Crystal & Symmetry & System & Functional & Remark & Result & measured \\
\hline
CdPbTe2 & R3m & - & r2SCAN meta-GGA & - & cell parameter a 4.643 Å; length of lattice vector c 26.34 Å; volumetric mass density 5.824 g/cc; average nearest-neighbor distance 2.914 Å & - \\
O6ScY3 & R-3 & (10-10) in-plane biaxial strain of +2.25% & PET-OMAD-S (machine-learned potential) & - & V/N 14.2 Å³/atom & - \\
MnPd8 & I4/mmm & - & MACE-MPA-0 (machine-learned potential) & - & V/N 15.4 Å³/atom & - \\
CuAl2AsSe2 & I-4m2 & - & PET-MAD-S 1.6 (machine-learned potential) & - & E_form -0.70 eV/atom & - \\
Ba3O9SrTa2 & P63/m & - & DFT (PBEsol) & - & computed bandgap energy 4.15 eV & - \\
Al2Co5V & R-3m & - & r2SCAN meta-GGA & doubtful & DOS near E_F (about ±0.2 eV) 0.663 states/eV per atom; degree of spin polarisation around E_F -8.27 %; largest single-site spin moment (m_max) 2.091 μ_B & - \\
quaternary Heusler CrFeCoGe & F-43m & - & TM & - & E_form -0.18 eV/atom & - \\
α-quartz GeO2 & P3121 & -3% uniaxial strain along [0001], other dimensions held & r2SCAN meta-GGA & - & computed bandgap energy 4.10 eV & unstrained GeO2 (hexagonal, quartz type, P3121): band gap 6.6 eV \\
Zr2Ir2InAl & P-6m2 & - & RPA@r2SCAN & - & E_form -0.66 eV/atom & - \\
Mo2NbS8Sn & Amm2 & -2.4% strain applied along the [001] axis & r2SCAN+D3(BJ) & - & longest Sn bond length in the first coordination shell 2.592 Å; mean transverse normal strain 0.681 % & - \\
BPd2 & Pnnm & - & DFT-LDA & - & DOS near E_F (about ±0.2 eV) 0.279 states/eV per atom & - \\
MgNiC2O6 & R-3 & - & DFT (PBEsol) & - & V/N 9.0 Å³/atom & - \\
Co2Fe2Sn & R-3m & - & PBEsol+DMFT & - & computed bandgap energy 0.00 eV & - \\
MoS3 & Pnma & - & DFT-LDA & - & m_h* (harmonic average over directions) 0.920 m₀ & - \\
As2Ga7N2P3 & R3m & - & PET-OMAD-S (machine-learned potential) & - & shear modulus (VRH average) 42.93 GPa; VRH Young's modulus 110.5 GPa; elastic constant C11 142.6 GPa; elastic constant C12 60.26 GPa; elastic constant C13 47.04 GPa; elastic constant C33 186.4 GPa & - \\
CTa & P-62m & - & r2SCAN meta-GGA & - & cell parameter a 5.300 Å; length of lattice vector c 3.001 Å; volumetric mass density 13.17 g/cc; average nearest-neighbor distance 2.164 Å; minimum first-shell coordination distance d_min of C 2.145 Å; longest C bond length in the first coordination shell 2.202 Å & CTa (NaCl type, Fm-3m): density 14.5 g/cm³ (X-ray density) \\
GaInO3 & Cmc21 & - & rev-vdW-DF2 & - & V/N 12.7 Å³/atom & GaInO3 (P63/mmc): volume 11.42 Å³/atom (diffraction) \\
C9H5N & P-1 & (001) in-plane biaxial strain of +0.75% & r2SCAN+rVV10 & doubtful: the cell isn't fully relaxed & V/N 10.8 Å³/atom & unstrained C9H5N (P-1): volume 11.28 Å³/atom (120 K, diffraction) \\
LaPdAs & I41md & - & DFT-LDA & doubtful: it includes the strain energy of another functional's geometry & E_form -1.20 eV/atom & - \\
CdMg4O6Zn & C2 & +2% strain applied along the [010] axis & r2SCAN meta-GGA & - & m_e* 0.30 m₀ & - \\
AlAsGaP & Pmm2 & - & GW (G0W0@r2SCAN) & - & computed lowest direct band-gap energy E_dir 2.280 eV; median photon energy hν for optical transitions 5.279 eV & - \\
CdZn5 & P-62m & - & r2SCAN meta-GGA & - & V/N 15.5 Å³/atom & - \\
CrIr2Rh & P4/mmm & - & PBEsol+DMFT & - & computed bandgap energy 0.00 eV & - \\
FeTiV2 & Immm & - & r2SCAN meta-GGA & - & volumetric mass density 6.572 g/cc; average nearest-neighbor distance 2.502 Å; cell parameter a 2.937 Å; b 4.042 Å; length of lattice vector c 8.754 Å; mean Fe-site bond distance (CN = 8) 2.525 Å & - \\